Computed values

We ran PET-OMAD-S (machine-learned potential) on hexagonal TaBeSi (No. 194) and found that its modulus of rigidity (Hill average) is 122.5 GPa, its isotropic Young's modulus in the Voigt–Reuss–Hill (VRH) scheme is 296.4 GPa, its c$_{11}$ is 349.0 GPa, its c$_{12}$ is 128.9 GPa, its c$_{13}$ is 78.65 GPa and its c$_{33}$ is 282.3 GPa.
When CaO is calculated with PBEsol, the modulus of rigidity (Hill average) is 80.17 GPa, the isotropic Young's modulus in the Voigt–Reuss–Hill (VRH) scheme is 195.4 GPa, the c$_{11}$ is 230.0 GPa, the c$_{12}$ is 58.81 GPa and the c$_{44}$ is 76.74 GPa. In the lab, it shows a shear modulus of 81 GPa (rock salt, 298 K, Hill average of single-crystal constants, ultrasonic pulse), a Young's modulus of 200 GPa (ceramic), a C11 of 221.89 GPa (rock salt, 298 K, sound velocities), a C12 of 62.4 GPa (298 K, quoted from Dragoo and Spain) and a C44 of 81 GPa (single crystal, single-crystal ultrasonics).
We ran PET-OMAD-S (machine-learned potential) on trigonal Hg$_3$SrBa$_2$ (No. 164) and found that its modulus of rigidity (Hill average) is 14.85 GPa, its isotropic Young's modulus in the Voigt–Reuss–Hill (VRH) scheme is 37.78 GPa, its highest Γ-point phonon frequency of the simulation cell is 92.25 1/cm, its alloy formation enthalpy from the Pm$\bar{3}$m parent compounds SrHg and BaHg is 7.924 meV atom⁻¹, its Poisson's ratio (Voigt–Reuss–Hill average) is 0.272 and its v$_L$ (polycrystal) is 2.420 km/s.
When tetragonal Al$_2$AgTi (No. 119) is calculated with SevenNet-0 (machine-learned potential), the modulus of rigidity (Hill average) is 16.51 GPa, the isotropic Young's modulus in the Voigt–Reuss–Hill (VRH) scheme is 46.70 GPa, the c$_{11}$ is 112.7 GPa, the c$_{12}$ is 108.2 GPa, the c$_{13}$ is 65.53 GPa and the c$_{33}$ is 119.9 GPa.